Computed values

We ran B3LYP on Sn3Si5 (P-43m) (+1.2% uniaxial strain along [111]) and found that its calculated E_g is 1.59 eV. In experiments on unstrained SiC (3C, F-43m), the band gap is 2.39 eV (298 K). When 3C-silicon carbide (F-43m) ((001) plane strained biaxially by +2%) is calculated with GW (G₀W₀@PBEsol), the calculated E_g is 1.91 eV. Measurements on LaIr5 (P6/mmm) find a band gap of 0 eV (D2d, a metal, no gap). We ran r²SCAN+SOC on LaIr5 (P6/mmm) and found that its calculated E_g is 0.00 eV. When TlCuO (Cmcm) is calculated with PBE0 (remark: doubtful: the step to a band edge, which was taken from another method's bands, may not hold here), the calculated E_g is 2.01 eV. When VSnSe4 (P-3m1) (under +3.6% shear between [1-100] and [0001]) is calculated with PBE+D3(BJ), the calculated E_g is 0.00 eV. We ran GW (G₀W₀@LDA) on ordered MgS0.5Se0.5 (P3m1) (at 6 GPa) and found that its calculated E_g is 4.40 eV. When AuSbO2 (R-3m) (at 10 GPa) is calculated with PBEsol, the calculated E_g is 0.00 eV. We ran PBEsol on Ag2HgSiO4 (Pc) (-0.8% uniaxial strain along [010]) and found that its calculated E_g is 0.00 eV. When GeBi3SbTe7 (P3m1) ((0001) plane strained biaxially by +2.4%) is calculated with LDA, the calculated E_g is 0.25 eV. When Li2VNbO6 (P4/m) (using the Li2TaNbO6 cell parameters) is calculated with PBE, the calculated E_g is 0.60 eV. When GaB7N8 (Imm2) is calculated with GFN1-xTB (tight binding), the calculated E_g is 0.54 eV. In the lab, Sn (Fd-3m) shows a band gap of 0 eV (at an unstated temperature). When α-tin (Fd-3m) is calculated with PBEsol+SOC, the calculated E_g is 0.00 eV. When NaAgSe (P4/nmm) (+1.5% biaxial strain in the (001) plane, other dimensions held) is calculated with HSE06, the calculated E_g is 1.03 eV. When ordered W0.75Mo0.25O3 (P4) ((001) plane strained biaxially by -1.5%) is calculated with PBE, the calculated E_g is 0.84 eV. When ordered W0.5Mo0.5Te2 (P-6m2) (at 4 GPa) is calculated with HSE06, the calculated E_g is 0.85 eV. When In2GaPAs2 (Cm) is calculated with HSE06, the calculated E_g is 1.00 eV. When WMnO4 (Cmmm) is calculated with PW91, the calculated E_g is 0.00 eV. We ran HSE03 on WPtS2Se2 (C2/m) and found that its calculated E_g is 0.00 eV. Experimentally, unstrained BaZrO3 (Pm-3m) has a band gap of 4.97 eV (powder, 295 K, diffuse reflectance). When cubic BaZrO3 (Pm-3m) (+2.4% uniaxial strain along [111], other dimensions held) is calculated with GW (G₀W₀@LDA), the calculated E_g is 4.75 eV. We ran r2SCAN on ReMoO5 (Cc) (at 2 GPa) and found that its calculated E_g is 0.00 eV. As measured, unstrained LaIr3 (R-3m) has a band gap of 0 eV (a metal, no gap). When LaIr3 (R-3m) (uniaxial strain ∥ [1-100]: +3%, transverse dimensions constant) is calculated with vdW-DF-cx, the calculated E_g is 0.00 eV. We ran LDA on In4GaAl2P7 (R3m) (+3% uniaxial strain along [11-20]) and found that its calculated E_g is 0.37 eV. In experiments on unstrained LaScO3 (Pnma), the band gap is 6.0 eV (onset of optical conductivity). When lanthanum scandate (P3m1) (using the LaYO3 cell parameters) is calculated with GW (G₀W₀@PBE), the calculated E_g is 5.20 eV. We ran vdW-DF-C09 on AsGaSe2Te (R3m) (using the SbGaSe2Te cell parameters) and found that its calculated E_g is 0.23 eV. In the lab, NiWO4 (wolframite, P2/c) shows a band gap of 2.97 eV. We ran LDA on nickel tungstate (Cmmm) (nonmagnetic calculation) and found that its calculated E_g is 0.00 eV. We ran PBEsol on Cs4ZnCl6 (Im-3m) ([001] axis strained uniaxially by -3%) and found that its calculated E_g is 3.89 eV. When K6Si2O7 (P21/c) ([010] axis strained uniaxially by +0.8%) is calculated with LDA, the calculated E_g is 3.49 eV. When GaAl2P2As (Cm) is calculated with PBE+D3(BJ), the calculated E_g is 1.40 eV. When Cs2PdF6 (Fm-3m) ([111] axis strained uniaxially by +2%) is calculated with HSE06@PBE, the calculated E_g is 4.50 eV. We ran LDA on SnWO5 (Pm) and found that its calculated E_g is 0.27 eV. We ran HSE06 on Y2MnCoO6 (P-6m2) (remark: not the ground state) and found that its calculated E_g is 0.00 eV. When a sheet of aluminum nitride (uniaxial Δa/a_0 = -0.8%, with a the shortest lattice vector) is calculated with LDA, the calculated E_g is 2.98 eV.